DFT results

## Fe3Co5 in P3m1
MEAM (force field) results
elastic constant C44: 64.46 GPa
Poisson's ratio (Hill average): 0.336
longitudinal speed of sound in a polycrystal: 5.908 km/s
transverse speed of sound in a polycrystal: 2.936 km/s
elastic Debye temperature: 436.8 K

## Mo8Ta3 in C2/m, W incorporated on the Ta sublattice (site 2 of 2), 1-in-9 replacement
r²SCAN results
density of states within about 0.4 eV of the Fermi level: 0.465 states/eV per atom

## MgYAg in P-62m
GGA-PBEsol results
volume: 23 Å³/atom
experimental value: volume = 23.37 Å³/atom (diffraction)

## gadolinium oxide (Gd2O3), slab cut parallel to the (11-20) plane, ca. 7 Å thick
GGA-PBEsol results
ionization energy: 4.1 eV

## NbZnF6 in P312, neutral H in an interstitial position, 24-atom supercell
r²SCAN results
density of states within about 0.4 eV of the Fermi level: 0.754 states/eV per atom

## LaMg2Si2 in P4/mmm, neutral vacancy on the Si sublattice, 40-atom supercell
r²SCAN results
mean outward shift of the defect site's first shell of neighbours: -0.259 Å
largest shift of a host atom: 0.259 Å

## Al2Ga2PSb3 in Pmm2
HSE results
calculated band gap: 0.8 eV

## Zn4Mg3O7 in Imm2
r2SCAN0 results
calculated widest gap near the Fermi level: 4.465 eV
calculated gap between filled and empty levels: 4.465 eV

## Ni4Sc3Y in R-3m
GGA-PBEsol results
elastic constant C33: 94.64 GPa
elastic constant C44: 50.39 GPa
Poisson's ratio (Hill average): 0.335
longitudinal speed of sound in a polycrystal: 5.013 km/s
transverse speed of sound in a polycrystal: 2.499 km/s
elastic Debye temperature: 330.4 K

## SnAu8 (100) in I4/mmm, thickness t = 8.8 Å
PBEsol+D3(BJ)-ATM results
work function: 5.1 eV

## Mo2TaSe6 in Cm, 2D form, 1-layer slab
rVV10 results
cleavage energy: 0.5 J/m2

## Pt3Zn2 in R-3m, (10-11) surface, 9.7 Å film
r²SCAN results
surface energy: 1.8 J/m2

## Pd2NiPtLa4 in Pmm2
r²SCAN results
bulk modulus: 72 GPa

## AlZnCuPd (110) in P4mm, thickness t = 12.9 Å
HISS results
remark: doubtful
density of states within about 0.2 eV of the Fermi level: 0.247 states/eV per atom

## Os2ErSi2 (100) in I4/mmm, thickness t = 4.1 Å
SCAN+rVV10 results
spin polarisation near the Fermi level: -1.81 %
largest spin moment on one atom: 2.990 μB

## WTaN (10-10) in P31m, thickness t = 13.5 Å
r²SCAN results
density of states within about 0.2 eV of the Fermi level: 0.523 states/eV per atom

## MoFeO4Cl in P4/nmm, 2D form, 2 layers thick
HSE results
remark: not the ground state
net moment: 0.7 μB/atom

## InGaPAs in R3m, neutral Ga vacancy (site 4 of 4), 48-atom cell, from the pure elements
r²SCAN results
defect formation energy: 3.9 eV

## Ga4B4P5TeSb2 in P1, close pair
SevenNet-l3i5 (machine-learned potential) results
remark: doubtful: it relaxed to a cell whose proportions differ from the given one's by over 8%
interaction energy of the pair (negative for attraction): 0.075 eV

## ZrSiP2 in Pm, Sn incorporated on the Si sublattice, x_Sn = 25%
HISS results
density of states within about 0.4 eV of the Fermi level: 0.039 states/eV per atom

## Sn5Ge11 in Cm, P incorporated on the Sn sublattice (site 1 of 5), 1-in-15 replacement
r²SCAN results
density of states within about 0.4 eV of the Fermi level: 0.117 states/eV per atom

## Sc5SeS5 (010) in P-1, thickness t = 10.9 Å
OFR2 results
remark: doubtful: it includes the strain energy of another functional's geometry
surface energy: 1.6 J/m2

## VLi3OF5 in P1, neutral vacancy on the Li sublattice (site 1 of 3), 30-atom host supercell, chemical potentials taken from the elemental phases
r²SCAN results
defect formation energy: 4.2 eV

## Ta3Nb4Co6 in R-3m, (10-11) surface, 4.2 Å film
r²SCAN results
calculated band gap: 0.0 eV

## A15 PtMo3, vanadium incorporated on the Mo sublattice, 1-in-24 replacement
r2SCAN+SOC results
density of states within about 0.4 eV of the Fermi level: 0.967 states/eV per atom

## Ni4TiMg3 (110) in P4/mmm, thickness t = 6.3 Å
HSE results
density of states within about 0.2 eV of the Fermi level: 0.443 states/eV per atom

## AlV2Ti2N3 in P6_3/mmc
HSE results
density of states within about 0.4 eV of the Fermi level: 0.381 states/eV per atom
shear modulus (Hill average): 154.7 GPa
Young's modulus (Hill average): 382.6 GPa
elastic constant C11: 479.6 GPa
elastic constant C12: 136.2 GPa
elastic constant C13: 127.7 GPa

## In2PAs (100) in Pmn2_1, thickness t = 8.5 Å
HISS results
calculated band gap: 2.0 eV

## Al5Ga3N7P in P3m1, Sc incorporated on the Al sublattice (site 1 of 5), 1-in-15 replacement
GGA-PBEsol results
substitution energy: -0.4 eV

## In3MgCa4 in R-3m
GGA-PBEsol results
volume: 28 Å³/atom

## AlPdMg2 (0001) in P6_3/mmc, thickness t = 8.6 Å
r²SCAN results
work function: 3.0 eV

## Sb4Te3 in R-3m, Fe incorporated on the Sb sublattice (site 2 of 4), 1-in-32 replacement
HSE results
remark: doubtful: it includes the strain energy of another functional's geometry
substitution energy: -0.4 eV